PET-OMat-S (machine-learned potential) predicts that CuAlSe2 [P42/m] has a volume of 27.5 Å3/atom. Experiment gives CuAlSe2 (I-42d) a volume of 21.54 Å³/atom (diffraction). PBEsol gives Ge3Sn3Si2 [Cm] (biaxially strained by +1% in the (001) plane) a volume of 26.4 Å3/atom. MACE-MPA-0 (machine-learned potential) gives SrCaPt4Sb4 [P4mm] (biaxially strained by +3% in the (001) plane) a volume of 24.1 Å3/atom. HSE06 gives Nb2WTiO8 [Cmmm] a volume of 11.2 Å3/atom. r2SCAN predicts that Hf8Cr [I4/mmm] has a volume of 21.1 Å3/atom. HSE03 predicts that CrPtPd6 [P4/mmm] has a volume of 15.0 Å3/atom. PET-OMat-S (machine-learned potential) gives Be3ZnSTe3 [R3m] a volume of 22.0 Å3/atom. r2SCAN predicts that LiCd2InSe4 [I-42m] has a volume of 27.6 Å3/atom. EAM (force field) predicts that NiAg3Cu4 [Pmm2] has a volume of 14.2 Å3/atom. r2SCAN predicts that LaPt2Ga [P63/mmc] has a volume of 20.8 Å3/atom. PBEsol gives La4Ni6Au2SiGe7 [I-42m] (biaxially strained by -1% in the (001) plane) a volume of 17.2 Å3/atom. HSE06+D3 predicts that C10H7F2N3O [P-1] (at 0.5 GPa) has a volume of 9.8 Å3/atom. In the lab, C10H7F2N3O (P-1) at ambient pressure shows a volume of 10.66 Å³/atom (294 K, diffraction). rev-vdW-DF2 gives HfZrSnTe6 [P3m1] a volume of 30.9 Å3/atom. MACE-MPA-0 (machine-learned potential) gives NbMnRhAl [F-43m] a volume of 14.3 Å3/atom. PBEsol gives Ba4SrPbN2Bi2 [Cmmm] a volume of 30.7 Å3/atom. r2SCAN gives Zn5Hg2Se7 [R3m] a volume of 24.6 Å3/atom.